Simulation summary

Experimentally, unstrained Ge (diamond type, Fd-3m) has a highest zone-centre phonon of 301 cm⁻¹ (Raman scattering). PET-OMAD-S (machine-learned potential) gives 4H-germanium (P6₃/mmc, hexagonal) (ε_biax = +1% in the (0001) plane) (remark: without LO-TO splitting) a highest-frequency Γ mode without LO–TO splitting of 278 cm-1.
MACE-MPA-0 (machine-learned potential) gives SnGeSe4 (Cmmm) (remark: without LO-TO splitting) a highest-frequency Γ mode without LO–TO splitting of 161 cm-1.
rigid-ion Morse (force field) predicts that SnGeSi₂O₈ (P2/m, monoclinic) (remark: without LO-TO splitting) has a highest-frequency Γ mode without LO–TO splitting of 969 cm-1.
As measured, unstrained InSb (zinc blende, F-43m) has a highest zone-centre phonon of 180 cm⁻¹ (Raman spectroscopy). GGA-PBEsol predicts that InSb (indium antimonide) (+3% (001) biaxial strain, out-of-plane dimension fixed) (remark: without LO-TO splitting) has a highest-frequency Γ mode without LO–TO splitting of 162 cm-1.
PET-OMat-S (machine-learned potential) gives Co2Ni2Pd (R-3m) (remark: without LO-TO splitting) a highest-frequency Γ mode without LO–TO splitting of 282 cm-1.
rev-vdW-DF2 gives HfZrO₄ (HZO) (I-4m2, tetragonal) (remark: without LO-TO splitting) a highest-frequency Γ mode without LO–TO splitting of 622 cm-1.
SevenNet-0+D3(BJ) (machine-learned potential) gives LaSi2TaO8 (I-4m2) (at 2.5 GPa) (remark: without LO-TO splitting) a highest-frequency Γ mode without LO–TO splitting of 1049 cm-1.
MACE-MPA-0 (machine-learned potential) gives Pb₂LaVO₆ (Pmm2, orthorhombic) (remark: without LO-TO splitting) a highest-frequency Γ mode without LO–TO splitting of 901 cm-1.